Simulation summary

formula, space group, case, lab value, method, remark, result
VMoN2, P-6m2, -, -, DFT (PBEsol), -, density of states within about 0.2 eV of the Fermi level 0.388 states/eV per atom; mean Fermi velocity 3.779 10⁵ m/s
Ba2ZrTiO6, Fm-3m, "+1% uniaxial strain along [001], other dimensions held", -, rigid-ion Morse (force field), -, "energy relative to the unstrained cell 1.079 meV/atom; uniaxial stress, positive in tension 2.470 GPa"
BiSbSe3, "Cc, no. 9", -, -, PBE+D4, doubtful: the gap is so narrow that the bands may be inverted, electron effective mass 0.50 m_e
Pt3Ge2, "Cmcm, no. 63", -2.4% strain applied along the [010] axis, -, DFT (PBEsol), -, lattice constant a 3.504 Å; lattice constant b 11.88 Å; lattice constant c 7.649 Å; density 15.24 g/cm³; mean distance to the nearest neighbour 2.545 Å; shortest distance from Pt to its first shell of neighbours 2.508 Å
NiAl3, "R-3m, no. 166", -, -, LDA (VWN), -, density of states within about 0.2 eV of the Fermi level 0.287 states/eV per atom; mean Fermi velocity 7.219 10⁵ m/s
Sb2GaP3, Imm2, -, -, DFT (PBEsol), -, volume 21 Å³/atom
Bi2S3, -, sheet, -, PET-OMat-S (machine-learned potential), without LO-TO splitting, highest zone-center phonon 289 cm-1
TiMoSe2O2, P-6m2, -, -, PBE+D3(BJ), -, formation energy -1.2 eV/atom
CoSb6Te2, "P-62m, no. 189", -, -, DFT (LDA), -, lattice constant a 8.250 Å; lattice constant c 3.847 Å; density 7.650 g/cm³; mean distance to the nearest neighbour 2.874 Å
Na2VO3, Cmc21, on the lattice of Na2SiO3, -, r2SCAN0, -, calculated band gap 4.1 eV
PtCo3Ti2Si2, "Pm, no. 6", -, -, PET-OMat-S (machine-learned potential), -, lowest optical phonon at the zone centre (negative if imaginary) 70.51 cm⁻¹
TiVSi4, "F222, no. 22", -1.2% isotropic strain within the (100) plane, -, PET-OMat-S (machine-learned potential), -, "energy relative to the unstrained cell 5.013 meV/atom; mean in-plane stress, positive in tension -5.035 GPa"
In6PAs4Sb, Pm, -2% biaxial strain in the (001) plane, -, DFT (r2SCAN), -, "energy relative to the unstrained cell 8.974 meV/atom; mean in-plane stress, positive in tension -2.517 GPa"
In3P2As, "Cm, no. 8", "Cm ordered phase, 39% dissimilar pairs", -, rSCAN, doubtful: it includes the strain energy of another functional's geometry, formation energy -0.4 eV/atom
WMoGeSi3, P4mm, -, -, SevenNet-l3i5 (machine-learned potential), -, formation energy -0.3 eV/atom
T2-MgAl2C2, -, -1.6% isotropic strain within the (11-20) plane, "unstrained MgAl2C2 (P-3m1): volume 11.49 Å³/atom (298 K, diffraction)", DFT (PBEsol), -, volume 11 Å³/atom
TiNb3Li4, "Im-3m, no. 229", "under biaxial strain of -3% in the (111) plane, other dimensions fixed", -, DFT (PBEsol), without LO-TO splitting, highest zone-center phonon 524 cm-1
Mg2ZrSiO6, "R3, no. 146", -, -, PBE+U, -, calculated smallest direct gap 4.694 eV
ZrTiSi2, P21/m, +0.8% biaxial strain in the (001) plane, -, DFT (PBE), -, lattice constant a 5.223 Å; lattice constant b 3.753 Å; lattice constant c 6.767 Å; density 4.889 g/cm³; mean distance to the nearest neighbour 2.564 Å; shortest distance from Si to its first shell of neighbours 2.442 Å
Sr2PbSnO6, "C2/m, no. 12", +1.5% isotropic strain within the (001) plane, -, DFT (PBE), -, lattice constant a 10.34 Å; lattice constant b 5.982 Å; lattice constant c 5.922 Å; density 6.687 g/cm³; mean distance to the nearest neighbour 2.193 Å; shortest distance from Sn to its first shell of neighbours 2.102 Å
Y2Sc4AlN7, "R3m, no. 160", -, -, LAK, doubtful: it includes the strain energy of another functional's geometry, formation energy -1.8 eV/atom
As2Se3, -, sheet, -, PBE0@PBE, -, calculated band gap 1.8 eV
BaSnN3, Pm-3m, -, -, DFT (r2SCAN), -, volume 15 Å³/atom
GeSSe, P3m1, -, -, PBE+D3(BJ), -, formation energy -0.2 eV/atom
Mg3ZnO4, "C2/m, no. 12", -2.4% isotropic strain within the (001) plane, -, vdW-DF-C09, -, calculated smallest direct gap 3.842 eV
HfMoN2, "P-3m1, no. 164", -, -, MACE-MPA-0 (machine-learned potential), -, formation energy -0.8 eV/atom
HfGeSi4N8, "Pm, no. 6", -2.4% isotropic strain within the (001) plane, -, SevenNet-l3i5 (machine-learned potential), -, volume 12 Å³/atom
CoCu3, I4/mmm, -, -, EAM (force field), without LO-TO splitting, highest zone-center phonon 289 cm-1
H12CuSnN2O6, "P-1, no. 2", "under biaxial strain of +3% in the (100) plane, other dimensions fixed", -, hybrid DFT (HSE06), -, magnetic moment 0.0 μB/atom
Ge3Sn3Si2, "Cm, no. 8", P = 1.5 GPa, -, GFN1-xTB (tight binding), -, volume 27 Å³/atom
Zn4SeTe3, R3m, -, -, TPSS, -, hole mass (harmonic mean over directions) 0.218 m_e
Sn2SO, -, "2D sheet, both in-plane lattice constants changed by +1%", -, HSE06@PBE, doubtful, ionization potential 5.5 eV